α-SnSe [Pnma], -0.75% uniaxial strain along [001] | r²SCAN+rVV10 | volume: 27.3 Å³/atom; vs experiment: unstrained SnSe (Fm-3m): volume 27.27 Å³/atom (diffraction)
CdCuAgSiSe4 [#82] | GGA-PBEsol | lowest optical phonon at the zone centre (negative if imaginary): 31.90 cm⁻¹
CrCu2Se4 [#39] | LDA (remark: doubtful: it includes the strain energy of another functional's geometry) | energy relative to the I-42m order: 126.9 meV/atom
Ac2O3 [#164] | r²SCAN | volume: 18.3 Å³/atom; vs experiment: volume 18.16 Å³/atom (diffraction)
Zn2WZr5 [#139], under biaxial strain of -3% in the (110) plane | HSE03+SOC | calculated band gap: 0.00 eV
Nb3O5 [#1] | r²SCAN | volume: 12.0 Å³/atom
Al3Au3Zr2Sc [#38], under biaxial strain of +2% in the (001) plane | r²SCAN-L | volume: 18.9 Å³/atom
AlPb4Ca5 [#123] | r²SCAN | density: 6.066 g/cm³ | mean distance to the nearest neighbour: 3.336 Å | shortest distance from Al to its first shell of neighbours: 3.203 Å | longest distance from Al to its first shell of neighbours: 3.203 Å
C14H20CuF12N2O2 [P2/c] | HSE06+D3 | shortest distance from N to its first shell of neighbours: 1.017 Å | longest distance from N to its first shell of neighbours: 1.017 Å
Al3InN3Sb [#8] | OFR2 | density of states within about 0.2 eV of the Fermi level: 0.232 states/eV per atom
Cu3Ni5 [#65] | MS-B86bl | net magnetic moment: 0.31 μB/atom
MoWNbTa [#216] | MS1 | density of states within about 0.2 eV of the Fermi level: 0.595 states/eV per atom | mean Fermi velocity: 7.915 10⁵ m/s